When GaB4P4As [R3m] is calculated with SevenNet-0 (machine-learned potential), the second-order elastic constant C44 is 44.40 GPa, the VRH Poisson's ratio is 0.326, the HV (empirical estimate) is 7.381 GPa, the aggregate compressional wave velocity VP is 7.063 km/s, the vt (polycrystal) is 3.588 km/s and the elastic Debye temperature θD is 501.1 K.

We ran DFT (PBE) on Be2LiSiGe [P4/nmm] ((001) in-plane biaxial strain of -0.5%) and found that its lattice strain perpendicular to the (001) planes is 0.168 %.

We ran HSE06 hybrid DFT on Cu2Se [Pn-3m] (at 1.5 gigapascals) and found that its calculated direct gap Eg,dir is 2.903 eV. Measurements on Cu2Se (α, Fm-3m) at ambient pressure find a band gap of 1.25 eV.

We ran rev-vdW-DF2 on ZrGeTe [P4/nmm] (on the lattice of ZrSnTe) and found that its calculated band gap Eg is 0.00 eV. When unstrained ZrGeTe (tetragonal ZrSiS-type (PbFCl-type), P4/nmm) is measured, the band gap is 0 eV (metallic, no gap).

When Al2PAs [Pmn21] is calculated with PBE+D3(BJ), the ΔHf is -0.50 eV per atom.

When a freestanding sheet of SnVS4 (strained -2% along both in-plane axes) is calculated with HSE06 hybrid DFT, the calculated band gap Eg is 0.00 eV.

When Ga2SeS [P-6m2] (+1% [1-100] uniaxial strain) is calculated with PBE+D3(BJ), the atomic volume is 23.3 Å3/atom.

We ran rev-vdW-DF2 on Sn2TeSe [P4/mmm] (cell parameters taken from Pb2TeSe) and found that its mean nearest-neighbor separation is 3.178 Å and its average of the 6 shortest interatomic distances from the Sn site is 3.178 Å.

When PbSnSb2 [R3m] is calculated with MACE-MPA-0 (machine-learned potential), the second-order elastic constant C11 is 33.64 GPa, the second-order elastic constant C12 is 24.33 GPa, the second-order elastic constant C13 is 22.84 GPa, the second-order elastic constant C33 is 36.44 GPa and the second-order elastic constant C44 is -0.27 GPa.

When AgCuCoTi [P4mm] is calculated with DFT (PBEsol), the atomic volume is 13.5 Å3/atom.

When MoWSe4 [P21/m] (+1.2% [100] uniaxial strain) is calculated with SevenNet-l3i5+D3(BJ) (machine-learned potential), the E(ε) − E(0) is 0.752 meV per atom and the σ_uniaxial (tensile > 0) is 0.986 GPa.

We ran SCAN on PdCoB [Fmmm] and found that its magnetic moment is 0.52 μ_B/atom.

We ran DFT (PBEsol) on GeZr2O6 [C222] and found that its me* is 0.68 m0.

When Tl2Cs2Br3Cl3 [Fmm2] is calculated with DFT (PBEsol), the calculated direct gap Eg,dir is 1.090 eV.

We ran PET-MAD-S 1.6 (machine-learned potential) on cubic TiBaO3 (-2.4% (001) biaxial strain, out-of-plane dimension fixed) and found that its minimum optical phonon frequency ω_min at the Γ point (imaginary modes negative) is -184.7 cm-1.

When Ti2CS2 [I4/mmm] is calculated with r2SCAN+D3(BJ), the atomic volume is 17.5 Å3/atom.